Computed values

With PBE0@PBE, we obtain for zinc-blende ZnS [F-43m] (-0.8% uniaxial strain along [001]) a computed smallest direct gap of 3.888 eV. In experiments on unstrained ZnS (zincblende, F-43m), the band gap is 3.66 eV (300 K). With HSE06@PBE, we obtain for MgZnO2 [P-3m1] (-1.2% uniaxial strain along [11-20]) a computed smallest direct gap of 3.775 eV. Measurements on MgZnO2 (alloy, P63mc) find a band gap of 4.5 eV (film). Calculations on ruthenium(VIII) oxide (RuO4) [C2/c] (at 2 GPa) with HSE06@PBE yield a computed smallest direct gap of 3.664 eV. With HSE06@PBE, we obtain for rhombohedral tungsten disulphide (-1.2% biaxial strain in the (0001) plane) a computed smallest direct gap of 2.665 eV. Experimentally, unstrained WS2 (3R, R3m) has a smallest direct gap of 2.06 eV (77 K, A exciton transition energy, exciton binding not added).